First-principles data

indium(III) fluoride (R-3c, rhombohedral) was studied in PET-OMat (a learned potential that was trained on PBE), at its own relaxed structure and not DFT's, where its enthalpy of formation equals -2.49 eV per atom. Experiment gives it a formation enthalpy of -1189 kJ/mol.
Within r2SCAN+rVV10, MnPS3 (C2/m) is found to have an enthalpy of formation of -0.67 eV per atom.
Within rVV10, CsO6ScSe2 (Pnma, orthorhombic) is found to have an enthalpy of formation of -1.87 eV per atom.
Within optB88-vdW, IrSnZr (P-62c, hexagonal) is found to have an enthalpy of formation of -0.76 eV per atom.
pyrite-type nickel disulfide (Pa-3, cubic) was studied in vdW-DF2, where its enthalpy of formation equals -0.28 eV per atom. As measured, it has a formation enthalpy of -140 kJ/mol, or -0.49 eV/atom (298 K).
dipotassium tungstate (C2/m, monoclinic) was studied in PBE+U, where its enthalpy of formation equals -2.30 eV per atom. In the lab, K2WO4 (C2/m) shows a formation enthalpy of -1582 kJ/mol (298.15 K, assessed thermochemical value).
Heusler GaNi2Ti (Fm-3m, cubic) was studied in LDA, where its enthalpy of formation equals -0.60 eV per atom. When it is measured, the formation enthalpy is -170 kJ/mol (298 K, direct reaction calorimetry).
Pd2HfGa (Fm-3m) was studied in MACE-MPA-0 (a learned potential that was trained on PBE), at its own relaxed structure and not DFT's, where its enthalpy of formation equals -0.74 eV per atom.
ferric selenite (P63/m, hexagonal) was studied in r²SCAN, where its enthalpy of formation equals -1.10 eV per atom. Experiment gives Fe2(SeO3)3 (phase not stated) a formation enthalpy of -1.2631 eV/atom (298 K).
Within revPBE, chalcopyrite copper indium telluride is found to have an enthalpy of formation of -0.29 eV per atom. In experiments on it, the formation enthalpy is -107.1 kJ/mol.
Within MACE-MPA-0 (a learned potential that was trained on PBE), at its own relaxed structure and not DFT's, Ru2VGe (Fm-3m) is found to have an enthalpy of formation of -0.35 eV per atom.
Within r2SCAN+D3, Heusler Ni2NbGa (Fm-3m) is found to have an enthalpy of formation of -0.38 eV per atom.